| Formula | Symmetry | System | Method | Result | experiment |
|---|---|---|---|---|---|
| PX-phase PbTiO3 | - | - | r2SCAN meta-GGA | unit-cell parameter a 12.47 angstrom; cell parameter along the c axis 3.790 angstrom; calculated density 6.831 g/cc; average nearest-neighbor distance 1.919 angstrom | a = 12.385, c = 3.82 Å (293 K, synchrotron powder diffraction); PbTiO3 (P4mm): density 7.96 g/cm³ |
| In6P3As2Sb | P-4m2, #115 | at a pressure of 4 GPa | GGA-PBEsol | unit-cell parameter a 4.193 angstrom; cell parameter along the c axis 17.73 angstrom; calculated density 5.610 g/cc; average nearest-neighbor distance 2.542 angstrom; shortest P nearest-neighbour distance 2.517 angstrom; maximum distance from P to its first-shell neighbors 2.518 angstrom | - |
| Cs4CrO4 | C2/c, #15 | - | PBE+U | unit-cell parameter a 7.327 angstrom; unit cell dimension b 13.29 angstrom; cell parameter along the c axis 9.863 angstrom; angle β between the conventional lattice vectors a and c 106.0 ° | - |
| Y2ScInN4 | R3m, #160 | at a pressure of 4 GPa | GGA-PBEsol | unit-cell parameter a 3.329 angstrom; cell parameter along the c axis 32.00 angstrom; calculated density 6.385 g/cc; average nearest-neighbor distance 2.318 angstrom; shortest Y nearest-neighbour distance 2.354 angstrom; maximum distance from Y to its first-shell neighbors 2.396 angstrom | - |